| Crystal | Symmetry | Method | Volume [Å³/atom] | lab value |
|---|---|---|---|---|
| MoFeP | Pnma, no. 62 | PBEsol | 11.9 | - |
| In2CTe | R3m, no. 160 | PBE | 25.7 | - |
| ScZrCu2 | P4/mmm, no. 123 | MACE-MPA-0 (machine-learned potential) | 17.4 | - |
| ordered CuAl0.5Ga0.5Se2 | I-4, no. 82 | r2SCAN | 21.7 | - |
| Ba2SrSn3O9 | P-3m1, no. 164 | LDA | 13.5 | - |
| K2Na3CuSb2 | R3m, no. 160 | PBE+D3(BJ) | 28.3 | - |
| WSeTe | P-3m1, no. 164 | LDA | 21.9 | - |
| CuAg3Br4 | P-43m, no. 215 | GFN1-xTB (tight binding) | 29.6 | - |
| ordered In0.25Ga0.25Al0.5P | Pm, no. 6 | PET-OMat-S+D3(BJ) (machine-learned potential) | 21.4 | - |
| Na2BiNbO6 | Fm-3m, no. 225 | PBEsol | 13.0 | - |
| Fe6Sn2GeSi3 | P-6m2, no. 187 | PBEsol | 13.9 | - |
| ordered Zn0.5Cd2.5WN4 | P1, no. 1 | PBEsol | 14.6 | - |
| KLaTi2O6 | I-42m, no. 121 | PBEsol | 11.7 | - |
| Ni3AgIn8 | P422, no. 89 | PBE | 20.1 | - |
| CsRbPdCl6 | F-43m, no. 216 | PET-MAD-S 1.6 (machine-learned potential) | 29.1 | - |
| La2O2Se | P-3m1 | PBEsol | 20.1 | volume = 20.44 Å³/atom (diffraction) |